DFT results

Task: estimate the GGA-PBE result for Nd$_{3}$Pr$_{2}$Mn$_{19}$B$_{6}$ (P6/mmm).
Answer: atomic volume 14 Å^3/atom

Task: estimate the r²SCAN result for In$_{6}$AlGaTe$_{8}$ (Amm2).
Answer: atomic volume 33 Å^3/atom

Q: What does GGA-PBE give for Mg$_{3}$GaAlO$_{6}$ (R3m) (uniaxial strain ε = +0.5% along [0001])?
A: The atomic volume is 11 Å^3/atom.

Task: estimate the PBEsol+D3 result for β-Sn3N4 (P63/m).
Answer: atomic volume 17 Å^3/atom

Task: estimate the GGA-PBEsol result for Pb$_{2}$SSe (P3m1).
Answer: atomic volume 33 Å^3/atom

Q: What does LDA give for CdHgSe$_{2}$ (R3m) ((0001) biaxial strain, ε = -1%)?
A: The atomic volume is 28 Å^3/atom.

Task: estimate the r²SCAN result for In$_{2}$GaP$_{2}$As (P3m1).
Answer: atomic volume 25 Å^3/atom

Task: estimate the MACE-MPA-0 (machine-learned potential) result for Mn$_{2}$RuPtP$_{2}$ (Pmn2$_{1}$).
Answer: atomic volume 14 Å^3/atom

When unstrained ZnS (4-layer polytype, P63mc) is measured, the volume is 19.81 Å³/atom (diffraction).
Task: estimate the GGA-PBEsol result for 4H-ZnS ((0001) biaxial strain, ε = +1.5%).
Answer: atomic volume 20 Å^3/atom

Task: estimate the PET-OMat-S (machine-learned potential) result for CoNiAl$_{2}$ (Pm) ((001) biaxial strain, ε = -0.8%).
Answer: atomic volume 12 Å^3/atom

Q: What does r²SCAN give for TaNbBi2 (Imm2)?
A: The atomic volume is 23 Å^3/atom.

Task: estimate the GGA-PBEsol result for AgAuCuSn (P3m1) (-1% biaxial strain in the (0001) plane).
Answer: atomic volume 19 Å^3/atom

Experiment gives NbN (Fm-3m) at ambient pressure a volume of 10.50 Å³/atom (diffraction).
Q: What does revPBE give for cubic NbN (pressure: 9 GPa)?
A: The atomic volume is 11 Å^3/atom.

In experiments on Pd3Ta (I4/mmm), the volume is 15.01 Å³/atom (diffraction).
Q: What does r²SCAN give for D022 Pd$_{3}$Ta?
A: The atomic volume is 15 Å^3/atom.

Task: estimate the GGA-PBEsol result for Zr$_{4}$CAs$_{4}$ (I4/mmm) ((001) biaxial strain, ε = -1.2%).
Answer: atomic volume 26 Å^3/atom

Task: estimate the GGA-PBE result for monoclinic Cr$_{3}$Te$_{4}$.
Answer: atomic volume 25 Å^3/atom

Experiment gives Co2Si (Pnma) at ambient pressure a volume of 10.89 Å³/atom (diffraction).
Q: What does PET-OMAD-S (machine-learned potential) give for Co$_{2}$Si (P6$_{3}$/mmc) (pressure: 4 GPa)?
A: The atomic volume is 10 Å^3/atom.

Task: estimate the GGA-PBEsol result for Ge$_{2}$GaSb$_{3}$Se$_{8}$ (C222).
Answer: atomic volume 24 Å^3/atom

Task: estimate the PET-OMat-S+D3(BJ) (machine-learned potential) result for MgZnHf$_{2}$O$_{6}$ (R3) ((11$\bar{2}$0) biaxial strain, ε = +0.5%).
Answer: atomic volume 12 Å^3/atom

Q: What does GGA-PBE give for TiVP$_{4}$O$_{14}$ (P1) ((001) biaxial strain, ε = +2%)?
A: The atomic volume is 14 Å^3/atom.

Task: estimate the GGA-PBEsol result for Nb$_{5}$V$_{2}$C$_{3}$N$_{4}$ (Imm2) ((001) biaxial strain, ε = -1.2%).
Answer: atomic volume 10 Å^3/atom

Experimentally, YNbO4 (C2/c) at ambient pressure has a volume of 12.22 Å³/atom (diffraction).
Task: estimate the PET-MAD-S 1.6 (machine-learned potential) result for YNbO$_{4}$ (Cmmm) (pressure: 1.5 GPa).
Answer: atomic volume 13 Å^3/atom

Q: What does PET-OMat-S+D3(BJ) (machine-learned potential) give for In$_{2}$SeS (P$\bar{6}$m2) (P$\bar{6}$m2 ordered phase, 0% dissimilar pairs)?
A: The atomic volume is 28 Å^3/atom.

Task: estimate the r²SCAN result for K$_{2}$PbCuCl$_{6}$ (Fm$\bar{3}$m) (pressure: 1 GPa).
Answer: atomic volume 27 Å^3/atom